First-principles data

Task: estimate the r2SCAN result for In2Si2O7 (C2/m) (at 10 GPa).
Answer: onset of strong absorption (10 per μm) 5.755 eV, reflectance at 589 nm 7.639 %, refractive index at 589 nm 1.764, extinction coefficient at 589 nm 0.000, refractive index at 193 nm 2.057 and extinction coefficient at 193 nm 0.296

Task: estimate the r2SCAN result for MnAlB (C2/m, monoclinic) (+2.4% (001) biaxial strain).
Answer: energy relative to the unstrained cell 13.07 meV/atom and mean in-plane stress, positive in tension 8.114 GPa

Q: What does PBEsol give for Ru2CoNi4 (Imm2)?
A: The density is 10.45 g/cm³, the mean distance to the nearest neighbour is 2.462 Å, the lattice constant a is 2.530 Å, the lattice constant b is 3.550 Å, the lattice constant c is 17.55 Å and the mean distance from the Ru site to its 12 nearest neighbours is 2.530 Å.

Task: estimate the LDA result for Ga3In2SbN3As3 (P31m, trigonal).
Answer: density of states within about 0.4 eV of the Fermi level 0.284 states/eV per atom

Q: What does r2SCAN give for K3BiAs6Se12 (P-3, trigonal) (uniaxially strained by +2% along [1-100])?
A: The theoretical smallest direct gap is 1.703 eV.

Q: What does HSE06 give for Pb2HfS4 (Pbam)?
A: The theoretical band gap is 2.01 eV.

Task: estimate the r2SCAN result for CuAu-ordered copper indium sulfide.
Answer: formation energy -0.65 eV/atom
Experimentally, CuInS2 (I-42d) has a formation enthalpy of -221.7 kJ/mol, or -0.5744 eV/atom.

Task: estimate the r2SCAN+rVV10 result for ZrSnSSe3 (Cm, monoclinic).
Answer: mean distance from the Zr site to its 6 nearest neighbours 2.686 Å

Q: What does PBEsol give for BaB2O4 (R3c) (-2% uniaxial strain along [0001])?
A: The static dielectric constant is 8.0.
When unstrained BaB2O4 (β, R3c) is measured, the static permittivity is 6.7 (single crystal, in the basal plane, unclamped).

Q: What does OFR2 give for Sc6ZnSe2 (P-62m, hexagonal) (remark: doubtful: it includes the strain energy of another functional's geometry)?
A: The formation energy is -0.78 eV/atom.

Task: estimate the PBEsol result for Hf4CN3 (Cmmm, orthorhombic).
Answer: volume 11.6 Å³/atom

Q: What does PBEsol give for Cd5SSeTe3 (R3m, rhombohedral) (+4.5% biaxial strain parallel to (0001), zero out-of-plane strain)?
A: The energy relative to the unstrained cell is 34.83 meV/atom and the mean in-plane stress, positive in tension is 3.810 GPa.

Q: What does SCAN+rVV10 give for CaHF (P4/nmm)?
A: The onset of strong absorption (10 per μm) is 4.630 eV, the reflectance at 589 nm is 7.089 %, the refractive index at 589 nm is 1.726, the extinction coefficient at 589 nm is 0.000, the refractive index at 193 nm is 1.872 and the extinction coefficient at 193 nm is 0.750.

Task: estimate the r2SCAN+D3(BJ) result for C10H10Fe (P21/c, monoclinic) (remark: doubtful).
Answer: electron effective mass 3.21 m_e

Task: estimate the vdW-DF result for TiCo (Pm-3m, cubic) (remark: doubtful).
Answer: magnetic moment 0.38 μB/atom

Task: estimate the PBEsol result for Ti3RuPt2Si3 (P3m1) (remark: doubtful: the average over energy may be far from the value at the Fermi level itself, and can even change the other way).
Answer: density of states within about 0.2 eV of the Fermi level 0.556 states/eV per atom

Task: estimate the PBEsol result for Ta5CoSi2 (P-4m2, tetragonal).
Answer: formation energy -0.29 eV/atom

Task: estimate the MACE-MPA-0 (machine-learned potential) result for TaCr2B4 (Immm).
Answer: lowest optical phonon at the zone centre (negative if imaginary) 178.7 cm⁻¹

Q: What does r2SCAN give for GeSiC (I-4m2) (+3% biaxial strain in the (001) plane)?
A: The strain normal to the (001) plane is -2.011 %.

Task: estimate the LDA result for FeTe (Cmcm) (on the lattice of VTe).
Answer: density of states within about 0.4 eV of the Fermi level 1.596 states/eV per atom and largest spin moment on one atom 2.243 μB
In the lab, unstrained FeTe (P4/nmm) shows an ordered moment of 2 μB (for Fe).

Task: estimate the HSE06 result for KLaCl4 (P4/mmm).
Answer: formation energy -2.45 eV/atom

Q: What does PET-MAD-S 1.6 (machine-learned potential) give for Ti5Mg3 (Cmmm, orthorhombic)?
A: The formation energy is 0.21 eV/atom.

Q: What does HSE06 give for Lu3Zn4Si2 (P-62m, hexagonal)?
A: The formation energy is -0.58 eV/atom.

Q: What does HSE06 give for BaCa2MgSnSiO8 (P3)?
A: The theoretical band gap is 4.98 eV.